Calculated properties

Compound; Space group; System; expt.; Method; Remark; Computed minimum direct band gap [eV]
3R-WS2; R3m, No. 160; 2D sheet, 1L; bulk WS2 (3R, R3m): smallest direct gap 2.06 eV (77 K, A exciton transition energy, exciton binding not added); PBE0; -; 2.977
epsilon-GaTe; P-6m2; sheet, 1 layer; GaTe (P63/mmc): smallest direct gap 1.45 eV (film, optical transmission); HSE06@PBE; -; 2.619
LaCoSi; P4/nmm, No. 129; (100) surface, film thickness 4.0 Å; -; optB86b-vdW; doubtful: the gap is so narrow that the bands may be crossed or inverted; 0.240
wurtzite ZnO; P63mc; (10-10) surface, 11.4 Å film; bulk ZnO (P63mc): band gap 3.3 eV (298 K); PBEsol; -; 1.059
Bi2Te3; R-3m, No. 166; 2D sheet, 2-layer; bulk Bi2Te3 (R-3m): smallest direct gap 0.18 eV; LDA; -; 0.580
Ge2SeTe; Pmc21; sheet, 3 layers; -; HSE06@PBE; doubtful: the cells may differ in a second way, such as a distortion that only some of them made, so their differences needn't come from the stated change; 0.627
CdCl2-type CdBr2; R-3m, No. 166; 2D sheet, 1L; bulk CdBr2 (R-3m): band gap 4.5 eV; HSE06; -; 4.524
HfZrSe4; C2/m, No. 12; 2D sheet, 1L; -; HSEsol; -; 1.042
6R-PbI2; R-3m, No. 166; 2D sheet, 1L; PbI2 (P63mc): optical gap 2.58 eV (nanostructure, 3 layers, 3 nm, 4 K, exciton photoluminescence peak wavelength); HSE06; -; 3.671
ZrTiO4; C2/m, No. 12; (100) surface, film thickness 15.2 Å; bulk ZrTiO4 (alloy, Pbcn): band gap 3.65 eV (diffuse reflectance at room temperature); PBE+U; -; 2.341
Cs2PtCl3I3; R3m, No. 160; -; -; PBE0@PBE; -; 2.815
YSc3InN5; I4mm, No. 107; -; -; r2SCAN; -; 0.571